| Formula | Space group | Functional | Result | experimental value |
|---|---|---|---|---|
| CuCd₂GaS₄ | I-42m, #121 | DFT-HSE06 | theoretical least direct gap 1.91 eV; density 4.57 g/cm³; energy above competing phases 23 meV/atom | - |
| Ba(BF₄)F | Pmn2₁, #31 | DFT-r2SCAN | highest vibration at Γ, without the longitudinal shift 1168 cm⁻¹; strongest Raman line between 120 and 400 cm⁻¹ 195 cm⁻¹; scattering efficiency of the strongest Raman line between 120 and 400 cm⁻¹ 7.2 10⁻⁹ per cm and steradian; share of the strongest Raman line between 120 and 400 cm⁻¹ in the spectrum's area 14 %; scattering efficiency of all the Raman lines between 120 and 400 cm⁻¹, longitudinal ones aside 26.6 10⁻⁹ per cm and steradian | - |
| MgGa₂SiN₄ | Pmn2₁, #31 | r²SCAN+rVV10 | lowest optical vibration at Γ 145 cm⁻¹; highest vibration at Γ, with the longitudinal shift 938 cm⁻¹; mean frequency of the polar vibrations 533 cm⁻¹ | - |
| Li₂SnS₃ | Cc, #9 | DFT-r2SCAN | volume 22.2 Å³/atom | Li2SnS3 (C2/c): volume = 18.06 Å³/atom (296 K, diffraction) |
| ZnAlSbTe | Pmc21 | DFT-r2SCAN | shear modulus 29 GPa; Young's modulus 72 GPa | - |
| Li3Ti2V3O10 | P-1 | r²SCAN+U | largest atomic moment 1.49 μB; magnetisation 0.00 T; lead of parallel spins over the best other order -6 meV per magnetic atom | - |
| YRu2 | P63/mmc | DFT-r2SCAN | density 9.14 g/cm³; energy above competing phases -125 meV/atom; cohesive energy 5.88 eV/atom; states at Fermi level 1.03 per eV per atom | - |
| LiAgO | I4/mmm, #139 | DFT-r2SCAN | lattice thermal conductivity along a at 300 K by the Boltzmann equation in r2SCAN 5.15 W/(m K); lattice thermal conductivity along b at 300 K by the Boltzmann equation in r2SCAN 5.15 W/(m K); lattice thermal conductivity along c at 300 K by the Boltzmann equation in r2SCAN 7.27 W/(m K); free path beyond which half of the heat is carried at 300 K by the Boltzmann equation in r2SCAN 43.7 nm; mean lattice thermal conductivity with one isotope of each element at 300 K by the Boltzmann equation in r2SCAN 5.90 W/(m K); share of the heat-carrying phonons' scattering that is by four-phonon collisions at 300 K by the Boltzmann equation in r2SCAN 14.8 % | - |
| HfSBr | Pmmn, #59 | r²SCAN, with a whole hole | cross-section at the first peak of the S K edge with a whole hole 0.150 Mb; first peak of the S K edge with a whole hole 2473.92 eV; first inflection of the S K edge with a whole hole 2470.6 eV; tallest peak of the S K edge with a whole hole 2473.9 eV | - |
| Li3Ag2 | Cmcm | r²SCAN+rVV10 | volume 16.0 Å³/atom | - |
| Mn₂GeO₆ | P-31m, #162 | DFT-r2SCAN | net magnetic moment 0.00 μB/atom | - |
| Cd₄Te₂SeS | I-4, #82 | r²SCAN+rVV10 | net magnetic moment 0.00 μB/atom | - |